First-principles data

Calculations on orthorhombic Cs2TaBr3ClI2 (space group Fmm2, orthorhombic) with r2SCAN meta-GGA yield a shear modulus (Hill average) of 5.96 GPa, a Young's modulus (Hill average) of 15.08 GPa, an energy of mixing from Cs2TaCl4I2 and Cs2TaBr4I2 in the I4/mmm structure of 0.333 meV/atom, a Poisson's ratio (Hill average) of 0.265, a longitudinal speed of sound in a polycrystal of 1.989 km/s and a transverse speed of sound in a polycrystal of 1.124 km/s.

Calculations on the (11-20) face of hexagonal Y4ZnC2Bi (space group P-6m2, hexagonal) (5.4 Å film) with HSE06 hybrid DFT (remark: doubtful: it includes the strain energy of another functional's geometry) yield a surface energy of 1.19 J/m2.

Calculations on the (11-20) face of rhombohedral BaRh2Sb (space group R-3m, rhombohedral) (4.5 Å film) with r2SCAN meta-GGA yield a mean distance to the nearest neighbour of 2.738 Å, a distance between the film's outermost nuclei of 2.360 Å and a shortest distance between two atoms of 2.588 Å.

With DFT (PBEsol), we obtain for the (1 1 0) face of monoclinic Mg2Zn3Al2 (space group C2/m, monoclinic) (11.1 Å film) a surface energy of 0.98 J/m2.

Calculations on the (0001) surface of CrPd3Cu3 (space group P63/m) (8.8 Å film) with DFT (PBEsol) (remark: not the ground state) yield a surface energy of 1.63 J/m2.

With r2SCAN meta-GGA, we obtain for HfRhAl (space group Pnma) a lattice constant a of 6.317 Å, a lattice constant b of 4.285 Å and a lattice constant c of 7.465 Å.

Calculations on Bi substituting for Te (site 2 of 3) in WMo3Se5Te3 (space group Pm) (1 in 6) with vdW-DF2 yield a substitution energy of 1.27 eV.

Calculations on hexagonal CaMo6Te6 (space group P-6, hexagonal) with MS1 yield a theoretical gap between filled and empty levels of 0.000 eV.

Calculations on orthorhombic MoRu3Ni2 (space group Amm2, orthorhombic) with DFT (PBEsol) yield a density of states within about 0.2 eV of the Fermi level of 1.032 states/eV per atom.

With HSE06 hybrid DFT, we obtain for SrZn2Sb2O8 (space group P-3) a theoretical band gap of 3.56 eV.

With HSE06 hybrid DFT, we obtain for the (0 1 0) face of monoclinic Cs3IrF6 (space group C2/m, monoclinic) (9.6 Å film) a theoretical smallest direct gap of 3.257 eV.

With DFT (PBEsol), we obtain for CoRhNi4Si6 (space group I4/mmm) a density of states within about 0.4 eV of the Fermi level of 0.503 states/eV per atom.

With r2SCAN+rVV10, we obtain for trigonal Hf4PtSe6Te4 (space group P3m1, trigonal) a density of states within about 0.4 eV of the Fermi level of 0.160 states/eV per atom.

Calculations on bismuth on the tantalum site (BiTa) in tetragonal TiTaSn4 (space group I4/mcm, tetragonal) (1 in 4) with mBEEF (remark: doubtful: it includes the strain energy of another functional's geometry) yield a substitution energy of 1.37 eV.

With DFT (PBEsol), we obtain for tellurium on the sulfur site (TeS) in tetragonal ordered Cd0.5Zn0.5S0.5Se0.5 (space group P-4m2, tetragonal) (1 in 8) a substitution energy of 0.87 eV.

Calculations on tetragonal MgMn2Rh3 (space group P4/mmm, tetragonal) with r2SCAN meta-GGA yield a lattice constant a of 3.046 Å and a lattice constant c of 9.137 Å.

Calculations on orthorhombic NaAu3Co4O8 (space group Imm2, orthorhombic) with HSE06 hybrid DFT yield a theoretical band gap of 1.38 eV.

With DFT-LDA, we obtain for a sheet of SnGeS2Se2 (space group Cm) (2 layers) (remark: doubtful) an electron affinity of 5.44 eV.

Calculations on a neutral Rh vacancy in Rh2Ga5 (space group P-1) (28-atom cell, Ga-rich) with WC (remark: doubtful: it includes the strain energy of another functional's geometry) yield a formation energy of 0.38 eV.

Calculations on monoclinic K3ScF6 (space group C2/m, monoclinic) with PET-MAD-S 1.6 (machine-learned potential) yield a formation energy of -3.59 eV/atom.

Calculations on orthorhombic SnGe2 (space group Pmm2, orthorhombic) with DFT-LDA yield a density of states within about 0.4 eV of the Fermi level of 0.072 states/eV per atom.

With DD-PBE0, we obtain for monoclinic ordered InP0.6As0.4 (space group C2, monoclinic) a theoretical widest gap near the Fermi level of 0.730 eV and a theoretical gap between filled and empty levels of 0.730 eV. In experiments on InP0.6As0.4 (alloy, F-43m), the band gap is 0.93 eV (film, 4 K, photoluminescence).

With DFT (PBEsol), we obtain for tin on the scandium site (SnSc) in cubic SrSc2O4 (space group Fd-3m, cubic) (1 in 8) a substitution energy of 6.12 eV.

Calculations on strontium on the lanthanum site (SrLa) (20-fold site) in hexagonal LaCo4B (space group P6/mmm, hexagonal) (1 in 6) with r2SCAN meta-GGA yield a density of states within about 0.4 eV of the Fermi level of 0.807 states/eV per atom, a spin polarisation near the Fermi level of -54.78 %, a net spin moment of the cell of 25.48 μB and a largest spin moment on one atom of 1.954 μB.